Calculated properties

compound, space group, system, method, remark, result, experiment
C15 HfMo2, -, -, r²SCAN, -, lattice constant a 7.545 angstrom; density ρ 11.46 g/cm3; mean distance to the closest neighbouring atom 2.821 angstrom; minimum distance from Hf to its nearest neighbors 3.128 angstrom; distance from hafnium to the furthest atom in its first coordination sphere 3.267 angstrom, a = 7.56 Å (C15 Cu2Mg type); HfMo2 (phase not stated): density = 11.5 g/cm³ (approximate)
TlInAsBr, Fmmm, -, GGA-PBE, -, lattice constant a 7.253 angstrom; cell length b 11.23 angstrom; cell length c 12.29 angstrom; density ρ 6.293 g/cm3; mean distance to the closest neighbouring atom 2.908 angstrom; minimum distance from In to its nearest neighbors 2.674 angstrom, -
CaIn2Si2, P4mm, -, GGA-PBEsol, -, lattice constant a 4.356 angstrom; cell length c 7.153 angstrom; density ρ 3.988 g/cm3; mean distance to the closest neighbouring atom 2.777 angstrom, -
Nb2W5, "C2/m, No. 12", -0.5% (010) biaxial strain, GGA-PBEsol, -, lattice constant a 9.498 angstrom; cell length b 4.523 angstrom; cell length c 5.254 angstrom; density ρ 16.34 g/cm3; mean distance to the closest neighbouring atom 2.733 angstrom; minimum distance from Nb to its nearest neighbors 2.743 angstrom, -
HfF2I2, "Cmmm, No. 65", -, PBE+D3(BJ), -, lattice constant a 4.142 angstrom; cell length b 18.04 angstrom; cell length c 4.138 angstrom; density ρ 5.052 g/cm3; mean distance to the closest neighbouring atom 2.334 angstrom; minimum distance from F to its nearest neighbors 2.069 angstrom, -
Zr4Al3C6, "P63/mmc, No. 194", under 5 GPa, r²SCAN, -, lattice constant a 3.324 angstrom; cell length c 32.76 angstrom; density ρ 5.487 g/cm3; mean distance to the closest neighbouring atom 2.153 angstrom; minimum distance from C to its nearest neighbors 1.919 angstrom; distance from carbon to the furthest atom in its first coordination sphere 2.382 angstrom, -
CuAlCl4, "P2/m, No. 10", "ε_[100] = +2.4%, uniaxial", PBE+D3(BJ), -, lattice constant a 5.889 angstrom; cell length b 3.456 angstrom; cell length c 6.238 angstrom; density ρ 3.042 g/cm3; mean distance to the closest neighbouring atom 2.348 angstrom; minimum distance from Cu to its nearest neighbors 2.458 angstrom, -
PAsO4, Pnma, -, r2SCAN+D3(BJ), -, lattice constant a 8.304 angstrom; cell length b 5.034 angstrom; cell length c 7.116 angstrom; density ρ 3.793 g/cm3; mean distance to the closest neighbouring atom 1.576 angstrom; minimum distance from P to its nearest neighbors 1.478 angstrom, "a = 8.431, b = 5.023, c = 7.204 Å (diffraction, on the paper's own axes)"
ZnMn2O4, "Imma, No. 74", -1% (001) biaxial strain, GGA-PBE, -, lattice constant a 5.807 angstrom; cell length b 5.913 angstrom; cell length c 8.814 angstrom; density ρ 5.251 g/cm3; mean distance to the closest neighbouring atom 1.956 angstrom; minimum distance from O to its nearest neighbors 1.919 angstrom, "unstrained ZnMn2O4 (hetaerolite, I41/amd): density = 5.252 g/cm³ (X-ray density)"
CoNiCuAl, F-43m, -, GGA-PBEsol, not the ground state, lattice constant a 5.640 angstrom; density ρ 7.705 g/cm3; mean distance to the closest neighbouring atom 2.442 angstrom, -
Hf2Au3In3, "Amm2, No. 38", -, GGA-PBEsol, -, lattice constant a 4.815 angstrom; cell length b 6.216 angstrom; cell length c 10.38 angstrom; density ρ 13.82 g/cm3; mean distance to the closest neighbouring atom 2.893 angstrom, -
YCo3, "R-3m, No. 166", -1.6% (0001) biaxial strain, GGA-PBEsol, -, lattice constant a 4.808 angstrom; cell length c 24.34 angstrom; density ρ 8.148 g/cm3; mean distance to the closest neighbouring atom 2.500 angstrom; minimum distance from Y to its nearest neighbors 2.776 angstrom; distance from yttrium to the furthest atom in its first coordination sphere 3.393 angstrom, "unstrained YCo3 (R-3m): a = 5.018, c = 24.384 Å (diffraction)"
W2MoSi6, "C222, No. 21", -, GGA-PBEsol, -, lattice constant a 4.579 angstrom; cell length b 7.941 angstrom; cell length c 6.598 angstrom; density ρ 8.751 g/cm3; mean distance to the closest neighbouring atom 2.558 angstrom; minimum distance from W to its nearest neighbors 2.573 angstrom, -
In4Ga2P3As3, "Cm, No. 8", "ε_[001] = -1%, uniaxial", r²SCAN, -, lattice constant a 13.75 angstrom; cell length b 4.145 angstrom; cell length c 11.62 angstrom; density ρ 5.070 g/cm3; mean distance to the closest neighbouring atom 2.458 angstrom; minimum distance from P to its nearest neighbors 2.361 angstrom, -
SnGeO4, "Cmmm, No. 65", -, GGA-PBE, -, lattice constant a 6.527 angstrom; cell length b 6.645 angstrom; cell length c 3.087 angstrom; density ρ 6.334 g/cm3; mean distance to the closest neighbouring atom 1.952 angstrom; minimum distance from O to its nearest neighbors 1.909 angstrom, -
Ta3W2C5, "Immm, No. 71", +0.5% (001) biaxial strain, GGA-PBE, -, lattice constant a 3.143 angstrom; cell length b 4.456 angstrom; cell length c 15.68 angstrom; density ρ 14.68 g/cm3; mean distance to the closest neighbouring atom 2.211 angstrom; minimum distance from W to its nearest neighbors 2.202 angstrom, -
ZnGeN2, "P-6m2, No. 187", under 1.5 GPa, PBE+D3(BJ), -, lattice constant a 3.293 angstrom; density ρ 5.579 g/cm3; mean distance to the closest neighbouring atom 1.901 angstrom; minimum distance from Ge to its nearest neighbors 1.901 angstrom; distance from germanium to the furthest atom in its first coordination sphere 1.901 angstrom; volume strain ε_V -2.563 %, -
WMo3Se2Te6, "Cm, No. 8", "ε_[010] = -1%, uniaxial", rev-vdW-DF2, -, lattice constant a 28.47 angstrom; cell length b 3.442 angstrom; cell length c 6.028 angstrom; density ρ 8.002 g/cm3; mean distance to the closest neighbouring atom 2.638 angstrom; minimum distance from W to its nearest neighbors 2.544 angstrom, -
BiSbTe3, -, ultrathin sheet, GGA-PBE, -, lattice constant a 4.368 angstrom; cell length b 7.583 angstrom; mean distance to the closest neighbouring atom 3.065 angstrom; vertical height h between the lowest and highest atoms 7.530 angstrom, -
M6C-type W3Fe3C, -, -, GGA-PBE, -, lattice constant a 11.05 angstrom, a = 11.06 Å (cubic)
BaGa2H2, "P-3m1, No. 164", -, r²SCAN, -, lattice constant a 4.514 angstrom; cell length c 4.958 angstrom; density ρ 5.292 g/cm3; minimum distance from Ba to its nearest neighbors 2.685 angstrom; distance from barium to the furthest atom in its first coordination sphere 2.685 angstrom, "a = 4.529, c = 4.899 Å (diffraction)"
hexagonal close-packed Ti, -, "ε_[1-100] = +0.5%, uniaxial", GGA-PBE, -, lattice constant a 2.948 angstrom; cell length c 4.647 angstrom; density ρ 4.561 g/cm3; mean distance to the closest neighbouring atom 2.875 angstrom; minimum distance from Ti to its nearest neighbors 2.875 angstrom; distance from titanium to the furthest atom in its first coordination sphere 2.948 angstrom, "unstrained Ti (P63/mmc): density = 4.5 g/cm³ (wire); unstrained Ti (α (hcp), P63/mmc): a = 2.95, c = 4.65 Å"
In7P3Sb4, "Imm2, No. 44", "ε_[100] = -0.5%, uniaxial", GGA-PBE, -, lattice constant a 4.468 angstrom; cell length b 4.493 angstrom; cell length c 44.43 angstrom; density ρ 5.152 g/cm3; mean distance to the closest neighbouring atom 2.721 angstrom; minimum distance from In to its nearest neighbors 2.634 angstrom, -
Au2AgIn2, P3m1, +3% biaxial strain in the (0001) plane, PBE+D3(BJ), -, lattice constant a 3.136 angstrom; cell length c 24.13 angstrom; density ρ 11.82 g/cm3; mean distance to the closest neighbouring atom 2.916 angstrom; minimum distance from Au to its nearest neighbors 2.834 angstrom; distance from gold to the furthest atom in its first coordination sphere 3.136 angstrom, -
In4AlP5, "Cm, No. 8", -, GGA-PBEsol, -, lattice constant a 13.58 angstrom; cell length b 4.098 angstrom; cell length c 10.03 angstrom; density ρ 4.383 g/cm3; mean distance to the closest neighbouring atom 2.472 angstrom; interaxial angle β in the conventional cell 119.5 °, -
SnGe3Si2N8, "Pm, No. 6", "ε_[010] = +0.8%, uniaxial", GGA-PBEsol, -, lattice constant a 7.957 angstrom; cell length b 3.097 angstrom; cell length c 8.065 angstrom; density ρ 4.844 g/cm3; mean distance to the closest neighbouring atom 1.801 angstrom; minimum distance from N to its nearest neighbors 1.707 angstrom, -
KLiTa2O6, "R32, No. 155", -, GGA-PBEsol, -, lattice constant a 5.491 angstrom; cell length c 13.75 angstrom; density ρ 6.995 g/cm3; mean distance to the closest neighbouring atom 2.072 angstrom; minimum distance from O to its nearest neighbors 1.973 angstrom; distance from oxygen to the furthest atom in its first coordination sphere 1.999 angstrom, -
TiMoS2Se2, "P3m1, No. 156", "ε_[1-100] = -1%, uniaxial", PBE+D3(BJ), -, lattice constant a 3.263 angstrom; cell length c 12.20 angstrom; density ρ 5.363 g/cm3; mean distance to the closest neighbouring atom 2.445 angstrom; minimum distance from S to its nearest neighbors 2.389 angstrom; distance from sulfur to the furthest atom in its first coordination sphere 2.417 angstrom, -
Hf5Zr3N8, Cm, -1% uniaxial strain along [010], GGA-PBEsol, -, lattice constant a 10.63 angstrom; cell length b 3.160 angstrom; cell length c 11.09 angstrom; density ρ 11.58 g/cm3; mean distance to the closest neighbouring atom 2.236 angstrom; minimum distance from Zr to its nearest neighbors 2.262 angstrom, -
InSbSe2Te, "R3m, No. 160", -2% (0001) biaxial strain, PBE+D3(BJ), -, lattice constant a 4.039 angstrom; cell length c 28.69 angstrom; density ρ 6.419 g/cm3; mean distance to the closest neighbouring atom 2.835 angstrom; minimum distance from Se to its nearest neighbors 2.794 angstrom; distance from selenium to the furthest atom in its first coordination sphere 2.994 angstrom, -
MgCdZn2O4, "C2, No. 5", ordered variant in Amm2, r²SCAN, -, lattice constant a 7.856 angstrom; cell length b 8.271 angstrom; cell length c 3.321 angstrom; density ρ 5.101 g/cm3; mean distance to the closest neighbouring atom 1.990 angstrom, -
Nb3V3Ru2, "R3m, No. 160", -, GGA-PBE, -, lattice constant a 4.409 angstrom; cell length c 21.64 angstrom; density ρ 8.666 g/cm3; mean distance to the closest neighbouring atom 2.655 angstrom, -